Computed values

Cu2CoS4 [Imma, orthorhombic] was studied in r²SCAN, where its volume equals 15.7 Å³ per atom.
Lu3GaO6 [R3, rhombohedral] was studied in MACE-MPA-0+D3(BJ) (machine-learned potential), where its volume equals 12.4 Å³ per atom.
ZnCdGeO4 [Imma, orthorhombic] was studied in MACE-MPA-0 (machine-learned potential), where its volume equals 12.1 Å³ per atom.
BaPbTiSnO6 [Pm] was studied in optB86b-vdW+U, where its volume equals 13.5 Å³ per atom.
Within PBE+D3(BJ), Be2Br3Cl [Cm, monoclinic] is found to have a volume of 25.4 Å³ per atom.
HfTiO4 [I-4m2] was studied in PBE, where its volume equals 13.1 Å³ per atom.
Within PBEsol, Li3SbO4 [I4/mmm, tetragonal] is found to have a volume of 9.2 Å³ per atom. Measurements on Li3SbO4 (P2/c) find a volume of 9.49 Å³/atom (293 K, diffraction).
Within PBEsol, RuO2 [P42/mnm] is found to have a volume of 10.3 Å³ per atom. Measurements on RuO2 (P42/mnm) find a volume of 10.45 Å³/atom (diffraction).
Within PBEsol, Cd2As3P [C2] is found to have a volume of 23.9 Å³ per atom.
InAlPAs [R3m] was studied in PET-MAD-S 1.6 (machine-learned potential), where its volume equals 24.3 Å³ per atom.
Within PBEsol+D3(BJ), H4MgCdO4 [C2/m] is found to have a volume of 8.4 Å³ per atom.
simple cubic Ge was studied in PBE, where its volume equals 19.9 Å³ per atom. Experiment gives Ge (Fd-3m) a volume of 22.63 Å³/atom (298 K, diffraction).
1T-TiSe2 was studied in r2SCAN+D3(BJ), where its volume equals 21.8 Å³ per atom. When it is measured, the volume is 21.80 Å³/atom (diffraction).
Within PBE, NbTi2Mn3P6 [P-31m, trigonal] is found to have a volume of 14.5 Å³ per atom.
Within PBE, Al2NiCo [P4/mmm, tetragonal] is found to have a volume of 11.9 Å³ per atom.
Within PET-OMAD-S (machine-learned potential), AlRu2Nb [P4/mmm, tetragonal] is found to have a volume of 14.4 Å³ per atom. Measurements on AlRu2Nb (Fm-3m) find a volume of 14.43 Å³/atom (diffraction).
Within PBE, Pb4Te3S [Pm-3m, cubic] is found to have a volume of 33.6 Å³ per atom.
AlGa3In2As5P [P1, triclinic] was studied in PET-MAD-S 1.6+D3(BJ) (machine-learned potential), where its volume equals 23.8 Å³ per atom.
CsCl-type CdSr was studied in LAK, where its volume equals 35.2 Å³ per atom. Experiment gives it a volume of 32.07 Å³/atom (diffraction).
SnPb4SeTe4 [R3m, rhombohedral] was studied in PET-OMAD-S (machine-learned potential), where its volume equals 31.9 Å³ per atom.
α-ZrSi was studied in r²SCAN, where its volume equals 17.7 Å³ per atom. Experiment gives ZrSi (Pnma) a volume of 17.41 Å³/atom (diffraction).
Within SevenNet-l3i5 (machine-learned potential), α-GaAgO2 [R-3m, rhombohedral] is found to have a volume of 12.6 Å³ per atom. In experiments on GaAgO2 (Pna21), the volume is 13.59 Å³/atom (293 K, diffraction).
Within PBEsol, zinc-blende InSb [F-43m] is found to have a volume of 34.7 Å³ per atom. Measurements on it find a volume of 34.12 Å³/atom (diffraction).
Within PBEsol, TaTiVC3 [I4mm, tetragonal] is found to have a volume of 9.9 Å³ per atom.